cubic diamond (carbon)
functional: HSEsol
theoretical E_gap: 5.23 eV
experiment: band gap 5.5 eV (diamond, 300 K)

ordered Ba2.5Ca1.5Cd (P1, No. 1)
functional: DFT-PBEsol
incompressibility: 14 GPa

Ga3Al2AsBi4 (Imm2)
functional: PET-OMat-S (machine-learned potential)
incompressibility: 39 GPa

CuAu-ordered copper indium sulfide, +3% biaxial strain in the (100) plane
functional: BEEF-vdW
atomic volume: 23.2 Å3/atom
experiment: unstrained CuInS2 (I-42d): volume 21.22 Å³/atom (diffraction)

Sc2BiAsO6 (R3m)
functional: DFT-PBEsol
formation energy: -2.39 eV per atom

ordered AgAl0.5In0.5 (R3m, No. 160)
functional: DFT-r2SCAN
ρ(300 K): 8.2 μΩ cm

Ag3Sb (Pmmn, No. 59)
functional: r2SCAN+D4
formation energy: 0.03 eV per atom
experiment: formation enthalpy 1.13 kJ/mol, or 0.002928 eV/atom (powder, EMF of galvanic cells)

Cu3SbS4 (P-43m, No. 215), +2.4% uniaxial strain along [111]
functional: PET-OMat-S (machine-learned potential)
lowest Γ-point phonon frequency excluding acoustic modes (imaginary reported as negative): 69.70 cm-1

La2PtSe (R-3m, No. 166)
functional: DFT-HSE06
density of states within about 0.2 eV of the Fermi energy: 0.467 states/eV per atom
average electron speed at the Fermi level: 2.793 10⁵ m/s
polycrystalline shear modulus in the Voigt-Reuss-Hill approximation: 21.31 GPa
isotropic Young's modulus in the Voigt–Reuss–Hill (VRH) scheme: 57.82 GPa
stiffness matrix element C11: 101.2 GPa
stiffness matrix element C12: 44.69 GPa

TaAs2 (P-1)
functional: DFT-r2SCAN
a-axis lattice constant: 3.418 Å
lattice constant b: 4.984 Å
unit cell dimension c: 7.028 Å
crystallographic density D_x: 10.14 g cm⁻³
average nearest-neighbor distance ⟨d_NN⟩: 2.601 Å
mean shortest distance from As to any other atom: 2.569 Å
experiment: TaAs2 (NbAs2 type, C2/m): density 10.34 g/cm³ (X-ray density, X-ray diffraction)

SrPd2In (P63/mmc)
functional: DFT-HSE06
density of states within about 0.2 eV of the Fermi energy: 0.377 states/eV per atom

MoPd4 (I4/m, No. 87)
functional: DFT-PBEsol
incompressibility: 234 GPa

TaPd3 (I4/mmm, No. 139), on the lattice of TaNi3
functional: DFT-PBEsol
basal-plane resistivity scaling figure of merit (ρ_0λ): 11.94 10⁻¹⁶ Ω m²
ρλ figure of merit for c-axis transport: 14.46 10⁻¹⁶ Ω m²

ordered PbGe0.5Si4.5 (P3m1, No. 156)
functional: PET-MAD-S 1.6 (machine-learned potential)
remark: without LO-TO splitting
highest Γ-point phonon frequency: 476 cm-1

gallium(III) telluride (C2/m, No. 12)
functional: DFT (LDA)
formation energy: -0.19 eV per atom
experiment: Ga2Te3 (F-43m): formation enthalpy -193 kJ/mol (298 K, calorimetry)

Zn2SnSiAs3P (P1, No. 1)
functional: HISS+SOC
theoretical direct gap E_g,dir: 2.037 eV

NiIn2 (Fm-3m, No. 225), +1% biaxial strain in the (001) plane
functional: WC
remark: without LO-TO splitting
highest Γ-point phonon frequency: 180 cm-1

IrAgCu2 (P4/mmm, No. 123), at 2.5 GPa
functional: DFT-r2SCAN
remark: without LO-TO splitting
highest Γ-point phonon frequency: 230 cm-1

HfW3C2As2 (P3m1, No. 156)
functional: DFT-PBEsol
stiffness matrix element C33: 334.5 GPa
stiffness matrix element C44: 116.6 GPa
ν_H: 0.358
polycrystalline P-wave velocity: 4.884 km/s
S-wave velocity of the polycrystalline material: 2.296 km/s
θ_D from elastic constants: 321.3 K

beryllium selenide (P4/nmm, No. 129), +0.5% uniaxial strain along [100]
functional: DFT (LDA)
atomic volume: 17.7 Å3/atom

Y2ScInN4 (Cmmm, No. 65), -3% uniaxial strain along [010]
functional: DFT-HSE06
atomic volume: 13.1 Å3/atom

GaB4P4Sb (Imm2)
functional: PET-MAD-S 1.6 (machine-learned potential)
remark: without LO-TO splitting
highest Γ-point phonon frequency: 752 cm-1

NbWAlCu (Pmm2, No. 25), on the lattice of NbWIrCu
functional: HISS
density of states within about 0.2 eV of the Fermi energy: 0.408 states/eV per atom
average electron speed at the Fermi level: 4.329 10⁵ m/s

wurtzite zinc selenide (P63mc, No. 186), -0.5% uniaxial strain along [11-20]
functional: DFT-PBEsol
atomic volume: 22.4 Å3/atom
experiment: unstrained ZnSe (P63mc): volume 22.39 Å³/atom (diffraction)